According to DFT-r2SCAN, EuNaInHg (P4/nmm) has a largest spin moment on one atom of 6.860 μB.
When NaVO2 (C2/m) is measured, the ordered moment is 0.98 μB (powder, for V). At the DFT-PBE level, NaVO2 (C2/m) (remark: doubtful: differences from other cells or methods may come from unequal k-meshes, smearings or other settings) shows a largest spin moment on one atom of 1.507 μB.